{"compound": "Na₂PdSb₂", "space_group": "Cmcm", "method": "DFT-HSE06", "computed band gap E_g [eV]": 0.61}
{"compound": "RhSbTe", "space_group": "Pmn21", "method": "DFT-HSE06", "computed band gap E_g [eV]": 0.00}
{"compound": "Rh₃InSnSb", "space_group": "P-6m2", "method": "DFT-r2SCAN", "computed band gap E_g [eV]": 0.00}
{"compound": "TiSe₂", "space_group": "P6₃/mmc", "expt.": "TiSe2 (1T, normal state (1x1x1), P-3m1): band gap 0.07 eV (300 K, earlier equilibrium experiments)", "method": "HSE06+D3", "computed band gap E_g [eV]": 0.00}
{"compound": "LiBr₃·2H₂O", "space_group": "P1", "method": "r²SCAN+rVV10", "computed band gap E_g [eV]": 2.26}
{"compound": "Hf₂Cu", "space_group": "I4/mcm", "method": "DFT-r2SCAN", "computed band gap E_g [eV]": 0.00}
{"compound": "KVTeO₆", "space_group": "C2", "method": "DFT-r2SCAN", "computed band gap E_g [eV]": 1.57}
{"compound": "ordered CuAs₁.₅P₀.₅", "space_group": "P-1", "method": "DFT-HSE06", "computed band gap E_g [eV]": 1.17}